Simulation summary

* Pb4MgS5 [R-3m], P = 1 GPa: HISS average volume per atom 24 Å³/atom
* ZrTiS6 [Pm]: GFN1-xTB (tight binding) (remark: doubtful: it relaxed to a cell whose proportions differ from the given one's by over 8%) average volume per atom 17 Å³/atom
* Sc3InO [Pm-3m]: r²SCAN+rVV10 average volume per atom 17 Å³/atom
* Cd2SSe [R3m]: optPBE-vdW average volume per atom 28 Å³/atom
* cubic double perovskite Sr2AlTaO6, +1% equibiaxial strain in (110): DFT-PBEsol average volume per atom 12 Å³/atom
* MgZnSi2P4 [I-4]: PET-MAD-S 1.6+D3(BJ) (machine-learned potential) average volume per atom 20 Å³/atom
* Bi2AsSe2 [C2/m]: DFT (r2SCAN) average volume per atom 29 Å³/atom
* Cd2Zn2Se3Te [Cm]: r²SCAN+rVV10 average volume per atom 27 Å³/atom
* BeHg2Zn2Te5 [R3m]: r²SCAN+D3(BJ) average volume per atom 29 Å³/atom
* NiBiTe [P3m1]: r²SCAN+rVV10 average volume per atom 24 Å³/atom
* Ti3O [R-3c]: PBEsol+U average volume per atom 14 Å³/atom; vs experiment: Ti3O (P-31c): volume 13.72 Å³/atom (diffraction)
* Sc3Sb2Se [P-3m1]: SCAN average volume per atom 24 Å³/atom
* LiAlGe [F-43m]: PET-MAD-S 1.6 (machine-learned potential) average volume per atom 18 Å³/atom; vs experiment: volume 17.81 Å³/atom (293 K, diffraction)
* Sc4PAs3 [Cmmm], ε_[010] = -1.5%, uniaxial: PET-OMat-S (machine-learned potential) average volume per atom 20 Å³/atom
* Ni4In5Sn3 [P-43m]: DFT-PBEsol average volume per atom 19 Å³/atom
* Rh2CdHg3 [Cmmm], -1.5% uniaxial strain along [010]: hybrid DFT (HSE06) average volume per atom 18 Å³/atom
* FrLuTe2 [P63/mmc]: PET-MAD-S 1.6 (machine-learned potential) average volume per atom 39 Å³/atom
* MgRh2NiC [P4/mmm], -1.6% biaxial strain in the (110) plane: OFR2 average volume per atom 12 Å³/atom
* TiIr2Au [P4/mmm]: WC average volume per atom 15 Å³/atom
* Zr4CN3 [Pmmm]: DFT-PBEsol average volume per atom 12 Å³/atom
* In4NAs3 [Pmm2]: SOGGA average volume per atom 24 Å³/atom
* HfTaNbC3 [P3m1], -1.2% equibiaxial strain in (11-20): PET-MAD-S 1.6 (machine-learned potential) average volume per atom 11 Å³/atom
* 2H-AgAlO2, ε_[1-100] = +0.75%, uniaxial: DFT (r2SCAN) average volume per atom 11 Å³/atom; vs experiment: unstrained AgAlO2 (P63/mmc): volume 11.09 Å³/atom (diffraction)
* MgSnCu3Ag [R3m]: PET-OMAD-S (machine-learned potential) average volume per atom 15 Å³/atom